{"formula": "AlGaO₃", "sg": "R3̄, no. 148", "case": "Al_{Ga} (q = 0), 40-atom host supercell", "xc": "HSE", "calculated largest energy gap near the Fermi level [eV]": 6.052, "calculated HOMO-LUMO energy gap ΔE_HL [eV]": 6.052, "measured": "AlGaO3 (alloy, R-3c): band gap 6.45 eV (film, XPS energy-loss onset)"}
{"formula": "Ge₂Hf₃", "sg": "P4/mbm, no. 127", "case": "Y_{Hf} (4-fold site), 1-in-18 replacement", "xc": "GGA-PBEsol", "length of lattice vector a [Å]": 7.138, "c-axis lattice parameter [Å]": 3.658, "average distance from the impurity site to the 4 nearest atoms [Å]": 2.830, "volume change per atom [%]": 1.206}
{"formula": "AlF3", "sg": "Pm-3m", "case": "neutral F vacancy, 32-atom cell", "xc": "HSE06@PBE", "calculated largest energy gap near the Fermi level [eV]": 6.171, "calculated HOMO-LUMO energy gap ΔE_HL [eV]": 2.143, "total magnetization of the cell [μ_B]": 1, "highest spin magnetic moment among all atomic sites [μ_B]": 0.097, "measured": "undoped AlF3 (R-3c): band gap 11.0 eV (approximate value)"}
{"formula": "Sc3Ga2Al3N8", "sg": "Pm", "xc": "PET-OMat-S (machine-learned potential)", "volume [Å^3/atom]": 12.3}
{"formula": "N₄NaScZn₄", "sg": "P2/m, no. 10", "xc": "PET-OMAD-S (machine-learned potential)", "remark": "without LO-TO splitting", "top zone-centre optical mode [cm⁻¹]": 581}
{"formula": "AlAs₆Ga₂In₃", "sg": "P1, no. 1", "xc": "r²SCAN", "volume [Å^3/atom]": 25.5}
{"formula": "Y2ScInN4", "sg": "Cm", "xc": "GGA-PBE", "remark": "without LO-TO splitting", "top zone-centre optical mode [cm⁻¹]": 569}
{"formula": "ordered In₀.₇₅Ga₀.₂₅Sb₀.₇₅P₀.₂₅", "sg": "Pm, no. 6", "xc": "GGA-PBEsol", "B_0 [GPa]": 48}
{"formula": "CNNbZr", "sg": "R3m, no. 160", "xc": "GGA-PBEsol", "average DOS within approximately ±0.2 eV of the Fermi level [states/eV per atom]": 0.326, "average Fermi velocity [10⁵ m/s]": 6.778}
{"formula": "Mo₂NbSe₈W", "sg": "P6̄m2, no. 187", "case": "V_{Se} (q = 0) (site 3 of 4), 36-atom host supercell", "xc": "rev-vdW-DF2", "average DOS within approximately ±0.4 eV of the Fermi level [states/eV per atom]": 0.299}
{"formula": "ordered Ge₀.₆₂₅Si₀.₃₇₅", "sg": "P3m1, no. 156", "case": "V_{Ge} (q = 0) (site 1 of 5), in the germanium-rich limit, using a cell of 32 atoms", "xc": "GGA-PBEsol", "formation energy E_f [eV]": 2.17}
{"formula": "cubic F₆ZnZr", "case": "Fᵢ (q = 0), 32-atom host supercell", "xc": "GGA-PBE", "total magnetization of the cell [μ_B]": 1, "highest spin magnetic moment among all atomic sites [μ_B]": 0.459}
{"formula": "ordered Sn₀.₅Ge₀.₅O₂", "sg": "Cmmm, no. 65", "case": "N_{O} (next to 1 Ge and 2 Sn), 1-in-16 replacement", "xc": "GGA-PBEsol", "remark": "doubtful", "highest spin magnetic moment among all atomic sites [μ_B]": 0.535}
{"formula": "Au₉HgSn₂(100)", "sg": "C2, no. 5", "case": "4.4 Å thick film", "xc": "GGA-PBE", "surface formation energy [J/m^2]": 0.61}
{"formula": "MnGe", "sg": "P213", "case": "(001) surface, 7.1 Å film", "xc": "r²SCAN", "magnetization M [μ_B/atom]": 1.49}
{"formula": "L10 FeNi(101)", "sg": "P4/mmm, no. 123", "case": "12.4 Å thick film", "xc": "CHGNet 0.3.0 (machine-learned potential)", "surface formation energy [J/m^2]": 1.08}
{"formula": "C54 Si₂Ti(001)", "sg": "Fddd, no. 70", "case": "10.7 Å thick film", "xc": "LDA", "surface formation energy [J/m^2]": 2.31}
{"formula": "InN₆Sc₅", "sg": "P3̄m1, no. 164", "case": "V_{Sc} (q = 0) (site 3 of 3), 48-atom host supercell", "xc": "BLYP", "remark": "doubtful: the moment doesn't fit the electron count, so bands are partly filled on this k-mesh", "calculated largest energy gap near the Fermi level [eV]": 0.797, "calculated HOMO-LUMO energy gap ΔE_HL [eV]": 0.000}
{"formula": "CdHgSe2", "sg": "P3m1", "case": "(11-20) surface, 8.7 Å film", "xc": "revPBE+D3(BJ)", "ionization energy [eV]": 5.51}
{"formula": "CsCNS", "sg": "Pnma", "case": "(100) surface, 12.3 Å film", "xc": "r2SCAN+D3(BJ)-ATM", "electron affinity [eV]": 0.90}
{"formula": "B₂CoFe", "sg": "Pmn2₁, no. 31", "xc": "GGA-PBEsol", "remark": "doubtful: it includes the strain energy of another functional's geometry", "enthalpy of formation [eV/atom]": -0.45}
{"formula": "ordered Ga₀.₂Al₀.₈P₀.₆As₀.₄", "sg": "Cm, no. 8", "case": "Asᵢ (q = 0), 30-atom host supercell", "xc": "GGA-PBE", "max. displacement of host atoms [Å]": 1.196}
{"formula": "ordered Cd₀.₅Zn₀.₅Te", "sg": "P3m1, no. 156", "xc": "GGA-PBEsol", "enthalpy of formation [eV/atom]": -0.37}
{"formula": "CoS2", "sg": "Pa-3", "case": "(001) surface, 8.1 Å film", "xc": "GGA-PBEsol", "surface formation energy [J/m^2]": 0.54}